First-principles data

Crystal, Space group, System, Method, Result, measured
CsTaVO5 (cesium tantalum vanadium oxide), C2/m, -, DFT-r2SCAN, density 5.97 g/cm³; cohesive energy 6.22 eV/atom, -
Sc4S6O23, P1, -, DFT-r2SCAN, net magnetic moment 0.00 μB per atom, -
I3Br2Cl, Cmcm, -, r²SCAN+rVV10, density 4.48 g/cm³; energy above competing phases 7 meV/atom; cohesive energy 1.56 eV/atom, -
CuBS2, Pna21, -, DFT-PBE, density 4.01 g/cm³; cohesive energy 4.32 eV/atom, -
KCoIO6, P312, "double counting: fixed, kelvin: 600", "PBEsol+DMFT at 600 K with a fixed double counting, paramagnetic", paramagnet's largest lasting local moment along one axis by DMFT 1.0 μB; largest instantaneous local moment along one axis by DMFT 1.54 μB, -
ordered LuAs0.25P0.75, R-3m, -, DFT-r2SCAN, density 8.39 g/cm³; energy above competing phases 3 meV/atom; cohesive energy 5.56 eV/atom; states at Fermi level 0.09 per eV per atom, -
TaCoB (tantalum cobalt boride), Pnma, -, DFT-r2SCAN, formation energy -0.57 eV per atom, -
NaK5O2Br2, Amm2, -, derived from HSE06 under pressure (with r²SCAN+rVV10's cells and pressures), size of the slope of the HSE06 band gap with the logarithm of the volume 2.12 eV, -
SrMn4O5 (strontium manganese oxide), C2, -, r²SCAN+U, calculated least direct gap 1.31 eV, -
Rh2Be3 intermetallic, I4/mmm, -, DFT-r2SCAN, net magnetic moment 0.00 μB per atom, -
SrCo2V2O8, I41cd, -, r²SCAN+U, net magnetic moment 0.00 μB per atom, -
GeWO4, I41/a, -, DFT-HSE06, calculated least direct gap 1.61 eV, -
Eu2SiO3S, C2/m, -, r²SCAN+rVV10, net magnetic moment 2.00 μB per atom, -
Ag2VO2(AsO4), P-1, -, DFT-r2SCAN, density 5.55 g/cm³; energy above competing phases 3 meV/atom; cohesive energy 4.43 eV/atom, -
CeVB4 (cerium vanadium boride), Cmmm, -, DFT-r2SCAN, density 6.18 g/cm³; energy above competing phases 9 meV/atom; cohesive energy 6.28 eV/atom; states at Fermi level 0.28 per eV per atom, -
RbLuAgTe4, P4/nmm, -, "r²SCAN+rVV10, from the Fermi surface", mean plasma frequency 4.66 eV, -
LiNi2F5 (lithium nickel fluoride), I41/amd, -, DFT-r2SCAN, density 3.66 g/cm³; energy above competing phases 95 meV/atom; cohesive energy 4.30 eV/atom, -
K2CuMnF6 (potassium copper manganese fluoride), P4/mmm, -, r²SCAN+U, formation energy -2.71 eV per atom, -
rutile CrO2, P42/mnm, -, DFT-PBE, largest atomic moment 1.75 μB; magnetisation 0.81 T; size of the spin polarisation at Fermi level 100 %; lead of parallel spins over the best other order 48 meV per magnetic atom, saturation magnetisation = 0.62 T (293 K)
SbSF, P21, -, r²SCAN+D4, energy above competing phases 51 meV/atom, -
BaInGa intermetallic, P63/mmc, -, DFT-r2SCAN, net magnetic moment 0.00 μB per atom, -
MgCs2GeF6, Fm-3m, -, DFT-HSE06, calculated least direct gap 6.53 eV, -
AlFe2B2 MAB phase, -, transition: Curie, "r²SCAN linear response, Monte Carlo", Curie temperature by linear response 564 K, "Curie temperature = 280 K (from an Arrott plot, on a polycrystal)"
Li5Ni2NbO8 (lithium nickel niobium oxide), P2, -, DFT-HSE06, net magnetic moment 0.00 μB per atom, -